Simulation summary

Formula; Symmetry; Case; experiment; Method; Remark; Result
Ni6In2N; Fm-3m; -; -; PET-OMAD-S (machine-learned potential); -; volume 11.7 Å³/atom
cubic Gd3GaO; #221; -; -; HSE06; not the ground state; lowest optical phonon frequency at Γ (imaginary shown as negative) 68.80 cm^-1
tetragonal MoMn2Pt; #123; -; -; TM; doubtful: it relaxed to a cell whose proportions differ from the given one's by over 8%; net magnetization 0.99 μ_B/atom
wurtzite aluminum phosphide; #186; +2% biaxial strain in (0001), no Poisson relaxation; unstrained AlP (cubic, F-43m): smallest direct gap 3.6 eV (4.2 K, at Γ point); HSE06; -; calculated E_g^dir 2.980 eV
rhombohedral K3RbMgAs2; #160; -; -; SevenNet-0 (machine-learned potential); -; B_0 13 GPa
triclinic AuGaTe2; #1; (001) biaxial strain, ε = +0.5%; -; PET-OMat-S+D3(BJ) (machine-learned potential); -; lowest optical phonon frequency at Γ (imaginary shown as negative) 26.51 cm^-1
SiC; Pnnm; -; SiC (24-layer polytype, R3m): volume 10.37 Å³/atom (diffraction); PET-OMat-S (machine-learned potential); -; volume 11.0 Å³/atom
tetragonal ScNi2Si2; #139; -; -; LDA; -; density of states within about 0.2 eV of the Fermi energy 0.691 states/eV per atom
ScAuZnAl; F-43m; -; -; HSE06; -; calculated E_g 0.00 eV
orthorhombic NbVB4; #51; m/n superlattice, m = 2, n = 2; -; r2SCAN; -; room-temperature resistivity 16.3 μΩ cm
Al4Se3S2; C2/m; -; -; r2SCAN; -; "lattice constant a 12.44 Å; unit cell dimension b 3.663 Å; c-axis length 9.118 Å; volumetric mass density 3.840 g/cc; mean distance to the closest neighbouring atom 2.494 Å; β angle of the conventional unit cell 121.6 °"
rhombohedral Mn2InSbO6; #146; in the Mg2InSbO6 lattice; unstrained Mn2InSbO6 (alloy, R3): ordered moment 3.2 μB (for Mn, 2 K, neutron powder diffraction); HSE06; -; maximum local spin moment 4.326 μ_B